Calculations on hexagonal diamond Si(112̄0) surface (9.6 Å thick hydrogen-passivated film) with HSE06@PBE yield a calculated band gap of 1.95 eV. In experiments on bulk Si (4-layer polytype, P63/mmc), the band gap is 1.2 eV (optical transmission).
Calculations on In₂O₃(100) surface [Pbcn, No. 60] (d_slab = 8.0 Å) with MACE-MPA-0+D3(BJ) (machine-learned potential) yield a surface energy of 1.40 J/m2.